First-principles data

In2Na2GeS6 in Cc / r2SCAN0 / calculated minimum direct energy gap 4.45 eV; vs expt.: band gap 3.17 eV (powder, 298 K, UV-vis diffuse reflectance)
MnSiO3 (manganese metasilicate) in P21/c / r2SCAN+D4 / bulk modulus 81 GPa; vs expt.: bulk modulus 102 GPa (clinopyroxene P21/c)
KEuPSe4 in P21/m, on the r2SCAN+rVV10 structure / HSE06 / calculated minimum direct energy gap 1.58 eV; vs expt.: optical gap 1.88 eV (at an unstated temperature)
CuHgSe2O6 in P21/c / HSE06, corrected for spin-orbit coupling / calculated VBM–CBM gap 3.85 eV
B1 calcium sulfide / PBE / a 5.712 Å; vs expt.: a = 5.69 Å (powder, X-ray diffraction)
orthorhombic perovskite scandium aluminate / LDA / c33 412 GPa / c44 125 GPa / c66 169 GPa
chalcopyrite zinc tin arsenide / B3LYP / formation energy per atom -0.26 eV atom⁻¹; vs expt.: formation enthalpy -58.6 kJ/mol
wulfenite (lead molybdate) in I41/a / r2SCAN+rVV10 / formation energy per atom -2.00 eV atom⁻¹; vs expt.: formation enthalpy -1051.9 kJ/mol (wulfenite, 298.15 K)